MgTi₂Pd₂ (I4/mmm, No. 139) by r²SCAN => V/N 16 Å3/atom
Cs₂TlTaS₄ (I4̄2m, No. 121) by r2SCAN+rVV10 => total magnetic moment per atom 0.0 μ_B/atom
FeZr(BO₃)₂ (R3̄, No. 148) by GGA-PBE => total magnetic moment per atom 0.0 μ_B/atom
AgCuB₂S₄ (I4̄, No. 82) by GGA-PBE => heat of formation -0.3 eV per atom
LaIrI (P6₃/mmc, No. 194) by r2SCAN+rVV10 => heat of formation -1.3 eV per atom
B-type neodymium oxide by HSE (remark: 4f levels left out) => calculated lowest direct bandgap 5.28 eV [measured: Nd2O3 (Ia-3): optical gap = 4.8 eV (give or take 0.1, at an unstated temperature, by spectroscopic ellipsometry, on an epitaxial film)]
LiCrCl2F (Pmmm) by r2SCAN+U => calculated bandgap energy 0.4 eV
CaBiF₇ (P2₁, No. 4) by r²SCAN => decomposition energy per F₂ released 1.48 eV per molecule, mass of F₂ liberated in step 1 per unit mass of starting material 9.9 %
ammonium hydride (F4̄3m, No. 216) by r²SCAN => density 0.56 g/cc, cohesive energy per atom 2.84 eV per atom
AgPS₃ (C2/m, No. 12), gap: HSE06 by the Bethe-Salpeter equation (on r2SCAN's bands) => BSE-calculated electron–hole binding energy of the lowest-lying spin-singlet exciton 0.421 eV, E(S_1) − E(T_1) 84.5 meV
Rb₂NaMnCl₆ (I4/m, No. 87) by r2SCAN+U => density 2.88 g/cc, E_hull (compound itself excluded from the hull) 12 meV/atom
LiMgMn2S4 (Imma) by r²SCAN => heat of formation -1.2 eV per atom
Sr3P2 (P-3m1) by LAK => total magnetic moment per atom 0.0 μ_B/atom
Cs₂Co₂O₅ (Cccm, No. 66) by r2SCAN+U => heat of formation -1.2 eV per atom
Fe₉O₁₀ (P1̄, No. 2) by r2SCAN+U => largest site-resolved magnetic moment 3.90 μB, magnetization 0.12 T, energy advantage of parallel spin alignment over the best alternative arrangement -53 meV per magnetic atom [measured: Fe0.9O (alloy, Fm-3m): saturation magnetisation = 0.276 T (low temperature, anomalous ferromagnetic-like off-stoichiometric sputtered film, antiferromagnetic in bulk, SQUID magnetometry)]
LiCa₂Mg (P4/mmm, No. 123) by r²SCAN => heat of formation 0.0 eV per atom
NaCaAl4 (F-43m) by GGA-PBE => heat of formation -0.1 eV per atom
Na₂Ba(O₂)₂ (C2/m, No. 12) by HSE => calculated bandgap energy 4.4 eV
Ta₂Ru₅IrB (P4/nmm, No. 129) by r²SCAN => total magnetic moment per atom 0.0 μ_B/atom
MgZrNb₂N₄ (Pnnm, No. 58) by r²SCAN => V/N 11 Å3/atom
Nb₂CAs MAX phase (P6₃/mmc, No. 194) by GGA-PBE => calculated bandgap energy 0.0 eV [measured: band gap = 0 eV (MAX phase, a metal, no gap)]
iron(II) oxide (I4/mmm, No. 139) by spin-polarised G0W0 from HSE06 => separation between the conduction band edge and the lowest unoccupied d level in G₀W₀ starting from HSE06 1.16 eV
YCu3Cr4O12 (Im-3) by r²SCAN => heat of formation -2.0 eV per atom
LiMnP (P4₂/mmc, No. 131) by r2SCAN+rVV10 => largest site-resolved magnetic moment 3.93 μB, magnetization 0.00 T, energy advantage of parallel spin alignment over the best alternative arrangement -368 meV per magnetic atom